First-principles data

| Compound | Symmetry | Case | experimental value | Theory | Remark | Result |
|---|---|---|---|---|---|---|
| Nb2RuPt | P4/mmm | - | - | PBEsol | - | avg. Fermi velocity vF 4.609 10⁵ m/s |
| β-molybdenum disilicide | - | - | a = 4.596, c = 6.55 Å (CrSi2 type, hexagonal, 300 K), density = 6.29 g/cm³ (C40, hexagonal, X-ray) | PBEsol | - | unit-cell edge length a 4.576 Å; unit cell dimension c 6.570 Å; calculated density 6.359 g cm⁻³; average nearest-neighbor distance ⟨dNN⟩ 2.553 Å |
| Föppl-structure lithium peroxide | - | (0001) plane strained biaxially by -1.5% | - | PBEsol | - | effective mass of electrons 0.89 m_0 |
| Si5Ge3 | P-43m | -3% biaxial strain parallel to (110), zero out-of-plane strain | - | PET-OMat-S (machine-learned potential) | - | strain energy per atom 24.34 meV per atom; average in-plane stress (tensile positive) -6.427 GPa |
| Zn2SeTe | Pm | (001) plane strained biaxially by -2.25% | - | PET-OMat-S+D3(BJ) (machine-learned potential) | - | volume per atom 24.6 Å³/atom |
| galena (lead sulfide) | Fm-3m | - | volume = 25.91 Å³/atom (150 K, diffraction) | optB88-vdW | - | volume per atom 27.5 Å³/atom |
| TiNbN2 | P4/mmm | -1% uniaxial strain along [100] | - | rVV10 | - | DOS near EF (about ±0.2 eV) 0.498 states/eV per atom; avg. Fermi velocity vF 7.366 10⁵ m/s; uniaxial tensile stress (negative in compression) -2.817 GPa |
| MnFe2 | Fmmm | -4.5% biaxial strain in the (001) plane | - | MEAM (force field) | - | strain energy per atom 56.18 meV per atom; average in-plane stress (tensile positive) -18.33 GPa |
| spinel Ni3O4 | - | sheared by +1.2% between the [001] and [110] axes | - | CHGNet 0.3.0 (machine-learned potential) | - | strain energy per atom 0.111 meV per atom; σ_shear 0.372 GPa |
| AlB3N4 | Imm2 | at 2 GPa | - | PBE0@PBE | - | calculated lowest direct bandgap 4.705 eV |
| Rb2AgInCl6 double perovskite | Fm-3m | on the lattice of Cs2AgInCl6 | - | HSE06@PBE | - | calculated lowest direct bandgap 2.261 eV |
| MoWTe4 | P-6m2 | - | - | PBEsol | - | effective mass of electrons 0.45 m_0 |
| Zr2S3Te | P3m1 | - | - | rev-vdW-DF2 | - | formation enthalpy -1.34 eV atom⁻¹ |
| InB2P3 | R3 | - | - | PBEsol | - | calculated lowest direct bandgap 0.664 eV |
| HfZr2TiO8 | I-42m | (110) plane strained biaxially by -3% | - | MACE-MPA-0 (machine-learned potential) | - | strain energy per atom 7.365 meV per atom; average in-plane stress (tensile positive) -4.622 GPa |
| GdYTe2 | P-6m2 | (11-20) plane strained biaxially by -1.2% | - | PBEsol | - | net magnetization 2.09 μB per atom |
| Ga6P4AsSb | Cm | - | - | revPBE | doubtful: the gap is so narrow that the bands may be inverted | effective mass of electrons 0.07 m_0 |
| B2NP | R3m | (0001) plane strained biaxially by +1% | - | PBE | without LO-TO splitting | ω_max(Γ) 964 cm⁻¹ |
| CaRh2 | Fd-3m | at 5 GPa | - | PBE | - | lowest zone-center optical phonon frequency (negative if imaginary) 91.20 cm⁻¹ |
| MnZnTe2 | R-3m | ε_[0001] = +1.6%, uniaxial | - | PBEsol | - | unit-cell edge length a 3.865 Å; unit cell dimension c 20.57 Å; calculated density 7.030 g cm⁻³; average nearest-neighbor distance ⟨dNN⟩ 2.783 Å; shortest Mn–neighbor distance in the first coordination shell 2.751 Å; largest Mn–ligand distance in the first coordination shell 2.751 Å |
| CdHgSSe | P3m1 | - | - | Stillinger-Weber (force field) | - | elastic tensor component C44 25.11 GPa; Voigt-Reuss-Hill Poisson ratio ν_VRH 0.297; longitudinal sound speed in the polycrystalline material 3.800 km s⁻¹; polycrystalline transverse sound velocity 2.042 km s⁻¹; Debye temperature from elastic wave velocities 228.1 K |
| FePtB2 | Imma | lattice parameters set to FeNiB2 values | - | PBEsol | - | average nearest-neighbor distance ⟨dNN⟩ 1.905 Å; ⟨dNN⟩ (Pt site, 7-fold coordination) 2.171 Å |
| RhGe | P63/mmc | - | - | PBEsol | - | DOS near EF (about ±0.2 eV) 0.374 states/eV per atom; avg. Fermi velocity vF 7.505 10⁵ m/s |
| ZnNiF5 | P21/c | - | - | PBE+U | - | formation enthalpy -2.16 eV atom⁻¹ |
| InGa2AlO6 | R3 | ε_[1-100] = -0.5%, uniaxial | - | PBEsol | doubtful | hole effective mass (harmonic mean over directions) 1.668 m_0 |
| Al4PAs3 | Pmm2 | - | - | PET-OMat-S (machine-learned potential) | - | formation enthalpy -0.51 eV atom⁻¹ |
| Pb4S3Se | R-3m | at 6 GPa | - | PBE0 | - | calculated Eg 1.03 eV |
| InAlZnO4 | R3m | (0001) plane strained biaxially by -1% | - | PBE | - | volume per atom 11.5 Å³/atom |
| Ru11Pt | Pmm2 | ε_[100] = +1.5%, uniaxial | - | PET-OMat-S (machine-learned potential) | - | strain energy per atom 4.047 meV per atom; uniaxial tensile stress (negative in compression) 6.072 GPa |
| Li2TaNbO6 | R3 | - | - | PBE | - | formation enthalpy -2.70 eV atom⁻¹ |
| HfTiSi2 | Cmmm | - | - | LDA | doubtful | DOS near EF (about ±0.2 eV) 0.466 states/eV per atom |
| MgCo3O4 | Amm2 | - | - | PBEsol | not the ground state | highest spin moment of any atom 2.498 μ_B |